Computed values

compound & space group & system & theory & calculated largest energy gap near the Fermi level [eV] & calculated energy of the lowest unoccupied state relative to the highest occupied state [eV] & measured \\
\hline
FrRb$_{2}$Ag$_{3}$Sb$_{2}$ & R$\bar{3}$m & v$_{Fr}$[0], 32-atom cell & DFT (r2SCAN) & 1.557 & 0.000 & - \\
MgO2 & Pa-3 & Cd substituting for Mg, 1 in 16 & sX-LDA & 5.874 & 5.874 & MgO2 (Pa-3): optical gap 4.41 eV (nanostructure, UV-Vis absorption) \\